{"compound": "LaIr₂B₂", "space_group": "Fddd", "system": "pH: 7", "method": "a Pourbaix diagram (r2SCAN, with tabulated energies of ions and oxides)", "ΔG_pbx (pH 7, 0 V) [eV/atom]": 1.61, "mole fraction of constituent elements other than O and H leached or evolved as gas at 0 V, pH 7 [%]": 60, "volume ratio of oxygen-containing solid products to the parent phase at pH 7 and 0 V": 0.0}
{"compound": "B1 zirconium carbide", "system": "pH: 7", "method": "a Pourbaix diagram (r2SCAN, with tabulated energies of ions and oxides)", "ΔG_pbx (pH 7, 0 V) [eV/atom]": 2.21, "mole fraction of constituent elements other than O and H leached or evolved as gas at 0 V, pH 7 [%]": 50, "volume ratio of oxygen-containing solid products to the parent phase at pH 7 and 0 V": 1.4}